First-principles data

Crystal & Space group & Theory & Result & lab value \\
\hline
Ag3Ga8Al2 & C2/m, #12 & DFT-r2SCAN & formation enthalpy 0.10 eV/atom & - \\
La3Rh2Ag2Ge4 & Immm, #71 & DFT-r2SCAN & worst-axis resistivity scaling figure of merit ρ0 × λ 24.3 ×10⁻¹⁶ Ω m² & - \\
C14H12N2O3S & P-1, #2 & r2SCAN+rVV10 & hole effective mass at 3° from the a axis 2.0 m_e; effective hole mass along a direction tilted 13° from the c axis 3.9 m_e & - \\
Cs2AgBiI6 double perovskite & - & DFT-HSE06 & calculated direct band gap 2.39 eV; bandgap calculated with spin–orbit coupling (SOC) 1.10 eV; calculated direct gap Eg,dir with spin-orbit coupling included 1.74 eV & - \\
Ga2HfBr4Cl2 & C2/m, #12 & r2SCAN+rVV10 & convex hull distance ΔE_hull 61 meV per atom; atomisation energy per atom 3.62 eV/atom; calculated density 4.39 g/cm3; DFT+SOC formation energy -1.253 eV/atom & - \\
Rb3Li2GaF9 & P-3m1, #164 & DFT-r2SCAN & average volume per atom 13.6 Å3/atom & - \\
Ni3Pt & I4/mmm, #139 & DFT-r2SCAN & Js 0.68 T; spin polarisation P(EF) -80 % & Ni0.75Pt0.25 (alloy): saturation moment per atom 0.44 μB \\
ScNi4Au & F-43m, #216 & DFT-r2SCAN & average Bader volume of Sc 9.8 Å³; average Bader volume of Ni 12.0 Å³; average Bader volume of Au 19.5 Å³ & - \\
sylvanite (AgAuTe4) & - & r2SCAN+rVV10 & shear modulus of elasticity 21.0 GPa; modulus of elasticity 52.8 GPa; Poisson coefficient 0.26; calculated density 7.95 g/cm3; bulk modulus (K) 34.9 GPa; elastic anisotropy index Aᵁ 1.2 & density 8 g/cm³ (sylvanite), bulk modulus 41.1 GPa (low-pressure monoclinic P2/c, single crystal, 300 K, high-pressure XRD) \\
Ba3CrHf2O9 & C2/m, #12 & r2SCAN+U & unsigned on-site spin magnetic moment (Cr, w/ SOC) 1.72 Bohr magnetons & - \\
NaCeIn2Br6 & R3, #146 & r2SCAN+U & conduction-band density-of-states effective mass 25 m_e; effective density of states in the conduction band at room temperature 3.1e+21 per cm³; E(next same-spin CB) − E(lowest CB) 0.00 eV; ΔE from CBM to opposite-spin CBM 0.86 eV; mh* (DOS) 20 m_e; valence band effective density of states Nv at room temperature 2.3e+21 per cm³ & - \\
Nb2VSe4 & C2/m, #12 & DFT-r2SCAN & average Bader volume of Nb 14.4 Å³; average Bader volume of V 11.3 Å³; average Bader volume of Se 24.8 Å³ & - \\
ThCr2Si2-type SmIr2Si2 & - & DFT-r2SCAN & D(EF) with spin-orbit interaction 0.39 per eV per atom & - \\
Mg3Au4 & R-3, #148 & DFT-r2SCAN & volume-normalised absorption cross-section of a small spherical particle in water over 400–700 nm 12 μm²/μm³; volume-normalised absorption cross-section of a small spherical particle in water over 700–1350 nm 2.2 μm²/μm³ & - \\
FrGdW2O8 & C2/c & r2SCAN+U & average Bader volume of Fr 31.0 Å³; average Bader volume of Gd 14.7 Å³; average Bader volume of W 9.1 Å³; average Bader volume of O 13.3 Å³ & - \\
TiV3O8 & P1, #1 & r2SCAN+U & convex hull distance ΔE_hull 23 meV per atom; calculated density 3.92 g/cm3 & - \\
HfAu4Zn3 & P4/mmm & DFT-r2SCAN & ε2 at 0.5 eV excluding the intraband (Drude) term 104; ε2 at 0.75 eV excluding the intraband (Drude) term 48; ε2 at 1 eV excluding the intraband (Drude) term 33; ε2 at 1.25 eV excluding the intraband (Drude) term 18; ε2 at 1.5 eV excluding the intraband (Drude) term 14; ε2 at 2 eV excluding the intraband (Drude) term 14 & - \\
SrCuBi2 & P4/nmm, #129 & r2SCAN+rVV10 & average Bader volume of Sr 19.8 Å³; average Bader volume of Cu 16.9 Å³; average Bader volume of Bi 36.8 Å³ & - \\
ordered YMg0.5Zn1.5Ga2 & P-4m2, #115 & DFT-r2SCAN & Y-4d N(EF) per eV per Y atom 0.44; Zn-3d N(EF) per eV per Zn atom 0.012; Ga-4s N(EF) per eV per Ga atom 0.026; Ga-4p N(EF) per eV per Ga atom 0.25 & - \\
La2Cu3GaSn4 & P-4m2, #115 & DFT-r2SCAN & N(EF) 0.24 per eV per atom & - \\
CoNi5Cu2 & I4/mmm, #139 & DFT-r2SCAN & average volume per atom 10.8 Å3/atom & - \\
Pd8Ge2P & C2/m, #12 & DFT-r2SCAN & occupation n_4d per Pd atom 9.3; centroid of the occupied Pd 4d PDOS (EF = 0) -3.16 eV; occupation n_4s per Ge atom 1.4; centroid of the occupied Ge 4s PDOS (EF = 0) -9.57 eV; occupation n_4p per Ge atom 2.7; centroid of the occupied Ge 4p PDOS (EF = 0) -4.35 eV & - \\
Ba2CuAu6Ga & R-3m, #166 & DFT-r2SCAN & average volume per atom 24.1 Å3/atom & - \\
Cu6GaSi & P-6m2, #187 & DFT-r2SCAN & shear modulus of elasticity 56.6 GPa; modulus of elasticity 151 GPa; Poisson coefficient 0.34; calculated density 8.37 g/cm3; bulk modulus (K) 156 GPa; elastic anisotropy index Aᵁ 0.13 & - \\